CoPtOSe (space group R3m) | r2SCAN meta-GGA | mean Fermi velocity: 4.279 10⁵ m/s
AlIn6N2As5 (space group Cm) | PET-OMat-S (machine-learned potential) | bulk modulus: 61 GPa
AlGaB2N4 (space group Amm2), uniaxial strain ∥ [100]: +1% | DFT-LDA | hole mass (harmonic mean over directions): 0.624 m_e
GaAl3N4 (gallium aluminum nitride) (space group P3m1), uniaxial strain ∥ [0001]: -0.8% | DFT-LDA | calculated smallest direct gap: 3.603 eV; vs observed: Al0.75Ga0.25N (alloy, wurtzite, P63mc): band gap = 5.25 eV (film, 300 K, deep-UV photoluminescence)